Simulation summary

LiCl [F-43m] by HSE06 hybrid DFT => calculated electronic band gap 7.15 eV; vs lab value: LiCl (phase not stated): band gap 9.4 eV (minimum gap)
TaMoSeTe3 [P-3m1] by RPBE => calculated electronic band gap 0.00 eV
Fe5CoNi2B8 [Pm] by rSCAN => calculated electronic band gap 0.00 eV
MgZn2O3 [Imm2], uniaxial strain ∥ [001]: -1.2% by HSE06@PBE => calculated electronic band gap 3.29 eV; vs lab value: MgZn2O3 (alloy, P63mc): band gap 3.99 eV (film, optical transmission)
TaNbP2 [Imm2], biaxially strained by -3% in the (010) plane by r2SCAN meta-GGA => calculated electronic band gap 0.00 eV
WSTe [P63mc] by GW (G0W0 from PBE) => calculated electronic band gap 0.80 eV
Ba2Hf2O5S [Pmmm], pressurized to 3 GPa by DFT (PBE) => calculated electronic band gap 2.21 eV
Sb3GaSe4Te2, two-dimensional structure, under an in-plane biaxial strain of +6% by PBE0@PBE => calculated electronic band gap 1.44 eV
HfZr2TiO8 [C222], biaxially strained by +3.6% in the (001) plane by PW91 => calculated electronic band gap 2.89 eV
InGa3S4 [P3m1] by HSE06@PBE => calculated electronic band gap 2.06 eV
CsRbHfI6 [F-43m] by HSE06 hybrid DFT => calculated electronic band gap 2.97 eV
MoSeTe [P-6m2], +2.25% uniaxial strain along [1-100], other dimensions held by HSE06 hybrid DFT => calculated electronic band gap 0.79 eV